Computed values

LDA run on TiSi5C6 (P3m1) finished: atomic volume = 11 Å^3/atom
PET-OMat-S (machine-learned potential) run on GaZn2Ti3 (P-3m1) finished: atomic volume = 16 Å^3/atom
r2SCAN run on Zn2BeMnO4 (I-42m), ε_[110] = -2.4%, uniaxial finished: atomic volume = 11 Å^3/atom
r2SCAN run on Zn4In3MgCa2 (C222) finished: atomic volume = 22 Å^3/atom
PBEsol run on SnCdPAs (I212121), +2% (100) biaxial strain finished: atomic volume = 27 Å^3/atom
r2SCAN+D4 run on GaAs (P42/mnm), +3.6% biaxial strain in the (001) plane finished: atomic volume = 25 Å^3/atom [measured: unstrained GaAs (F-43m): volume 22.59 Å³/atom (diffraction)]
r2SCAN+D3(BJ) run on MgHe2TiF6 (Fm-3m) finished: atomic volume = 11 Å^3/atom
SevenNet-0 (machine-learned potential) run on Al2Co3V (P4/mmm) finished: atomic volume = 12 Å^3/atom
CHGNet 0.3.0 (machine-learned potential) run on SnGa2Ni2 (P-3m1) finished: atomic volume = 16 Å^3/atom
BLYP+SOC run on CuCs2Fr2Br3 (Cmmm) finished: atomic volume = 56 Å^3/atom
MACE-MPA-0 (machine-learned potential) run on SnGaAg2Sr (C2) finished: atomic volume = 24 Å^3/atom
BEEF-vdW run on Zn3CdSeTe3 (R3m) finished: atomic volume = 30 Å^3/atom
LDA run on RuTi2Si2 (Immm) finished: atomic volume = 14 Å^3/atom
MACE-MPA-0 (machine-learned potential) run on Al2Pt3PdZr2 (P3m1) finished: atomic volume = 17 Å^3/atom
GFN1-xTB (tight binding) run on eta-Ti3N2 (R-3m), P = 20 GPa finished: atomic volume = 10 Å^3/atom
HSE06 run on BaSrTe2O6 (R-3) finished: atomic volume = 20 Å^3/atom
r2SCAN run on WNbTiN3 (P-6) finished: atomic volume = 10 Å^3/atom
HSE06 run on ZnRa2F6 (P-3m1) finished: atomic volume = 16 Å^3/atom
PBEsol run on PbRaSe2 (R-3m) finished: atomic volume = 33 Å^3/atom
MACE-MPA-0 (machine-learned potential) run on ordered Mg0.5Zn0.5Te (P-4m2) finished: atomic volume = 32 Å^3/atom
rev-vdW-DF2 run on GaBNP (P3m1), -4.5% (10-10) biaxial strain finished: atomic volume = 11 Å^3/atom
CAM-B3LYP run on In4Al3As2Bi5 (R3m) finished: atomic volume = 32 Å^3/atom
Stillinger-Weber (force field) run on Hg4S2SeTe (Cm) finished: atomic volume = 28 Å^3/atom
HSE06 run on Sn2HgPb3Te6 (Amm2) finished: atomic volume = 33 Å^3/atom
PBEsol run on Zn4BeS4Te (R3m) finished: atomic volume = 20 Å^3/atom
PBEsol run on SnCaS3 (Pnma) finished: atomic volume = 22 Å^3/atom
LDA run on Ca2SrSb2 (P-3m1) finished: atomic volume = 34 Å^3/atom
HSE06 run on AuCaH3 (R3m) finished: atomic volume = 13 Å^3/atom
PBEsol run on Li2LaO6I (R-3), at 8 GPa finished: atomic volume = 12 Å^3/atom
r2SCAN+rVV10 run on Zn2LiNaRb2O4 (Cm) finished: atomic volume = 15 Å^3/atom
PBEsol run on CoIrV (P63/mmc) finished: atomic volume = 12 Å^3/atom
BEEF-vdW run on In2ZnCu3Hf3Mg3 (Imm2) finished: atomic volume = 19 Å^3/atom